Calculated properties

| crystal | space group | case | method | result | experimental value |
|---|---|---|---|---|---|
| Sb4Se5Te | P2_1/m | - | r2SCAN+rVV10 | mean atomic volume 29 Å^3/atom | - |
| LiGa2SnSb (lithium gallium tin antimonide) | P-4m2 | - | DFT (r2SCAN) | mean atomic volume 24 Å^3/atom | - |
| Mn-Co compound Mn3Co2 | I4/mmm | - | DFT (r2SCAN) | formation energy per atom -0.2 eV per atom | - |
| L12 Al3Hf | - | - | DFT (r2SCAN) | K_0 113 GPa | - |
| WRuOs | Ama2 | - | time-dependent r2SCAN | main EELS peak energy (TDDFT) 28.7 eV | - |
| FeTiTaO6 (iron titanium tantalum oxide) | P4_2nm | - | r2SCAN+U | ρ 6.44 g cm⁻³; energy above the lowest-energy combination of other phases 15 meV atom⁻¹ | - |
| Tl-Bi compound TlBi2 | P6/mmm | - | r2SCAN+rVV10 | mean atomic volume 31 Å^3/atom | - |
| Bi3Li3O12Te2 | Ia-3d | - | hybrid DFT (HSE06) | calculated E_g 4.5 eV | - |
| K6(XeO6)(O2) | P-1 | - | DFT (r2SCAN) | formation energy per atom -0.9 eV per atom | - |
| Mg3MnO4 (magnesium manganese oxide) | Pm-3m | temperature: 300, grain: 20 | hybrid DFT (HSE06) | proportion of heat-carrying phonon scattering due to 4-phonon interactions at room temperature (Peierls-Boltzmann equation, HSE06 hybrid functional) 8.3 %; mean free path above which phonons carry half of the heat at room temperature (Boltzmann transport, HSE06) 105.5 nm | - |
| Cs2O6S2 | P6_3mc | (11-20) slab | r2SCAN+rVV10 | surface energy γ 0.3 J/m² | - |
| Nb12SnGe3 (niobium tin germanide) | Fm-3 | - | DFT (r2SCAN) | elastic shear modulus 57 GPa; elastic modulus 154 GPa | - |
| TiV5B8 (titanium vanadium boride) | P-4m2 | - | DFT (r2SCAN) | elastic shear modulus 258 GPa; elastic modulus 595 GPa | - |
| CsCdSb (cesium cadmium antimonide) | P4/nmm | (001) slab | DFT (r2SCAN) | WF 1.6 eV | - |
| Mg3TiSn2N6 (magnesium titanium tin nitride) | Pmc2_1 | - | DFT (r2SCAN) | total magnetic moment per atom 0.0 μB/atom | - |
| PtAuTe2 (platinum gold telluride) | R3m | - | r2SCAN+D4 | calculated E_g 0.0 eV | - |
| CaTa4O11 | P6322 | - | hybrid DFT (HSE06) | mean atomic volume 13 Å^3/atom | volume = 12.81 Å³/atom (diffraction) |
| HfO7P2 | P-1 | - | DFT (r2SCAN) | ρ 4.14 g cm⁻³; energy above the lowest-energy combination of other phases 7 meV atom⁻¹; atomization energy per atom 6.18 eV per atom | HfO7P2 (Pa-3): density = 4.278 g/cm³ (X-ray) |
| AlF4NO | Pc | - | r2SCAN+rVV10 | elastic shear modulus 30 GPa; elastic modulus 75 GPa | - |
| CSi | P-3m1 | - | DFT (r2SCAN) | calculated E_g 1.5 eV | CSi (4H polytype, P63mc): band gap = 3.26 eV |
| Mn2Co4AlSi (manganese cobalt aluminum silicide) | R-3m | - | DFT (r2SCAN) | total magnetic moment per atom 1.1 μB/atom | - |
| HfNbV4 | F-43m | - | DFT (r2SCAN) | formation energy per atom 0.0 eV per atom | - |
| CuAlS2 | P-42c | - | DFT (r2SCAN) | ρ 3.50 g cm⁻³; energy above the lowest-energy combination of other phases 6 meV atom⁻¹ | CuAlS2 (chalcopyrite, I-42d): density = 3.47 g/cm³ |
| TlInSe2 (thallium indium selenide) | R-3m | - | r2SCAN+rVV10 | total magnetic moment per atom 0.0 μB/atom | - |
| AlC4N8NaSr2 | Pban | - | HSEsol | calculated fundamental gap including spin–orbit effects 5.03 eV; ρ 3.05 g cm⁻³; energy above the lowest-energy combination of other phases 74 meV atom⁻¹ | - |
| orthorhombic O4SnW | - | (100) slab | DFT (r2SCAN) | surface energy γ 0.4 J/m² | - |
| Ga2Ge2Se | I41/amd | (001) surface | DFT (r2SCAN) | surface energy γ 0.7 J/m² | - |
| NO3TaTi | P2_1 | (100) slab | DFT (r2SCAN) | surface energy γ 1.4 J/m² | - |
| AgAu2NbTe4 (silver gold niobium telluride) | P-42m | temperature: 900, bands: hse06, carriers: electrons, doping: 19 | AMSET without the carriers' screening of phonons (r2SCAN's bands fitted to HSE06's, with spin-orbit coupling) | Seebeck coefficient calculated with AMSET at 900 K and an electron concentration of 10¹⁹ cm⁻³ -560 μV K⁻¹; AMSET power factor at 900 K and optimal electron doping 11.1 μW/(cm K²); maximum n-type power factor along the best axis at 900 K (AMSET) 12.1 μW/(cm K²); ratio of the maximum n-type power factor along the best axis to the worst-axis power factor at the same carrier concentration (AMSET, 900 K) 1.2; ZT at optimal n-type doping (T = 900 K, assumed κ_L) 0.74 | - |
| Nb4SiC3 | P63/mmc | - | DFT (r2SCAN) | total magnetic moment per atom 0.0 μB/atom | - |
| As2CaO6 | P-31m | temperature: 300 | Boltzmann equation in PET-MAD, on a structure that the potential relaxed and DFT didn't | relative coherence contribution to the lattice thermal conductivity at room temperature (BTE, machine-learned potential) 2.21 %; four-phonon scattering rate normalized to the total rate for heat-carrying phonons at room temperature (BTE with MLP force constants) 3.5 %; κ-weighted median phonon MFP (MLIP, BTE, 300 K) 37.8 nm; phonon thermal conductivity along a at room temperature from the BTE with MLIP force constants 22.44 W m⁻¹ K⁻¹; κ_L along b at room temperature (BTE, MLIP) 22.44 W m⁻¹ K⁻¹; κ_ph ∥ c (300 K, BTE, ML potential) 7.79 W m⁻¹ K⁻¹ | - |
| MoTc6C (molybdenum technetium carbide) | P3m1 | - | DFT (r2SCAN) | mean atomic volume 13 Å^3/atom | - |